Zr5N2 (C2/c) | r2SCAN | ΔEf -1.17 eV/atom
BiScTe3 (R3m) | MPB, on r2SCAN with the gap of HSE06 | lower wavelength bound of a waveguide's anomalous-dispersion regime 949 nm
Rh2ZrSi (Cmcm) | r2SCAN, for the best-conducting or the mean polarisation (remark: above a zero of ε1 at 0.95 eV that is too damped to count) | lowest plasmon energy (best-conducting or mean polarization) 20.37 eV
scheelite-type silver perrhenate | an optimally tuned hybrid with spin-orbit coupling | theoretical E_gap 4.70 eV
orthorhombic BaPdGe2 (No. 63) | r2SCAN | avg. imaginary dielectric constant from band-to-band transitions (800–2500 nm) 23.5 | spectrally averaged (700–1350 nm) volume-normalised absorption of a small nanosphere in water 8.6 μm² per μm³ | spectrally averaged (400–700 nm) volume-normalised absorption of a small nanosphere in water 21.9 μm² per μm³
delafossite LaCuO2 (R-3m) | r2SCAN+rVV10 | ΔEf -2.52 eV/atom
C14 NbFe2 | r2SCAN | net magnetization 1.48 μB/atom
chalcopyrite BeGeAs2 | perturbation theory (r2SCAN) | high-frequency dielectric constant used as input to AMSET 11.1
MgCd3Se4 (P-43m), temperature: 600, bands: hse06, carriers: holes, doping: 19 | strained cells' levels (r2SCAN, without spin-orbit coupling) | hole deformation potential 1.1 eV
Na3Cu2FeO6 (C2/m), temperature: 300 | HSE06 (remark: without scattering by spins) | phonon thermal conductivity in the direction of highest conductivity at 300 K from HSE06 Boltzmann transport calculations 6.73 W/m·K | directionally averaged lattice thermal conductivity κL of the isotopically pure crystal at 300 K from the HSE06 phonon BTE 4.42 W/m·K | lattice thermal conductivity κa at 300 K (Boltzmann transport, HSE06 hybrid functional) 3.66 W/m·K | lattice contribution to the thermal conductivity along b at 300 K (Boltzmann transport, HSE06 hybrid functional) 6.73 W/m·K | c-axis lattice thermal conductivity at 300 K from the Boltzmann transport equation with HSE06 2.80 W/m·K
KPt2S3 (R-3m), gap: HSE06, wavelength: 1550, thickness: 500 | an independent-particle absorption spectrum (r2SCAN, shifted to HSE06's gap) | theoretical blueshift of the optical absorption onset from the electronic band gap 0.03 eV | n at 1550 nm 2.80 | 1550 nm birefringence 0.636
monoclinic Nd5AsS5 (No. 12) | r2SCAN with the coupling to phonons | electronic heat capacity coefficient calculated with r2SCAN, after any correction for spin-orbit interaction 9.38 mJ/(mol K²)
orthorhombic Ba2WO5 (No. 62) | HSE06 | theoretical lowest direct bandgap 4.42 eV | theoretical energy gap including spin-orbit interaction 4.33 eV | D_calc 7.28 g/cm3 | E_hull (compound itself excluded from the hull) -21 meV per atom [experimental value: band gap 3.9 eV (powder, UV-vis diffuse reflectance)]
hexagonal Sc2MgN (No. 194) | r2SCAN | rigidity modulus 39 GPa | E-modulus 100 GPa
gallium antimonide (GaSb) | r2SCAN's bands fitted to HSE06's (with spin-orbit coupling) | energy gap Eg of the band structure used, at the HSE06+SOC level 0.65 eV
orthorhombic Cs2LiNbTe4 (No. 70) | r2SCAN+rVV10 | net magnetization 0.00 μB/atom
rhombohedral LuCuO2 (No. 166) | DD-RSH-CAM with spin-orbit coupling | theoretical E_gap 4.81 eV
triclinic Li2Mn3(BO3)3 (No. 1) | r2SCAN+U | rigidity modulus 33 GPa | E-modulus 88 GPa
orthorhombic K3Pd2O4 (No. 63), (010) surface | r2SCAN | work function 2.29 eV
rhombohedral PbAl2O(BO3)2 (No. 155) | r2SCAN | net magnetization 0.00 μB/atom
tetragonal NdCu2Ge2 (No. 139) | r2SCAN | D_calc 7.94 g/cm3 | E_hull (compound itself excluded from the hull) -80 meV per atom | total density of states (TDOS) at EF 0.24 per eV per atom
monoclinic ordered Sc2Se0.5S2.5 (No. 12) | phonons at Γ and the response to a field (r2SCAN) | static dielectric constant used in AMSET 19.0 | effective polar optical phonon energy 43 meV
tetragonal ordered ZnSe0.75S0.25 (No. 121), temperature: 900, bands: hse06, carriers: electrons, doping: 19 | strained cells' levels (r2SCAN, without spin-orbit coupling) | deformation potential Ξ of the conduction band 6.6 eV
cubic copper(I) tetracyanoborate (CuBC4N4) (No. 215) | an optimally tuned hybrid (PBE-based) | tuned short-range Fock exchange fraction α 24.5 % | spread of the WF selected for tuning 1.67 Å²